Sr₂CuNTe [P4/mmm] was studied in r2SCAN+rVV10, where its volume per atom equals 22.6 Å³/atom.

ScNiSn [Pnma] was studied in r2SCAN+rVV10, where its volume per atom equals 17.8 Å³/atom. When it is measured, the volume is 18.03 Å³/atom (diffraction).

Within r2SCAN+rVV10, (NH₄)₂CuBr₃ [Pnma] is found to have a volume per atom of 13.3 Å³/atom.

Hf₃C [P6₃/mmc] was studied in r2SCAN, where its volume per atom equals 17.8 Å³/atom.

Within r2SCAN, MgGa₃ [I4/mmm] is found to have a volume per atom of 17.9 Å³/atom.

Within PBEsol, Sr2N [R-3m] is found to have a volume per atom of 28.9 Å³/atom.

LiYbAs [Pnma] was studied in r2SCAN, where its volume per atom equals 19.9 Å³/atom.

Within HSE06+D3, Ba₃H₄S₅ [P-3m1] is found to have a volume per atom of 25.3 Å³/atom.

TlCrSn₂Se₆ [C2/m] was studied in r2SCAN+rVV10, where its volume per atom equals 28.6 Å³/atom.

NbO2Br [P21/m] was studied in r2SCAN+rVV10, where its volume per atom equals 17.3 Å³/atom.

LuNiIrB [P3₂12] was studied in PBE, where its volume per atom equals 14.3 Å³/atom.

VO₂(ClO₂) [Cmc2₁] was studied in r2SCAN+rVV10, where its volume per atom equals 13.6 Å³/atom.

Li₃SrGeN₂ [P2₁/m] was studied in PBEsol, where its volume per atom equals 12.9 Å³/atom.

Within r2SCAN, PbPo(BO₃)₂ [R-3] is found to have a volume per atom of 13.4 Å³/atom.

NaCuZrSe₃ [Cmcm] was studied in HSE06, where its volume per atom equals 22.3 Å³/atom.

V3GeC [Cmcm] was studied in r2SCAN, where its volume per atom equals 11.9 Å³/atom.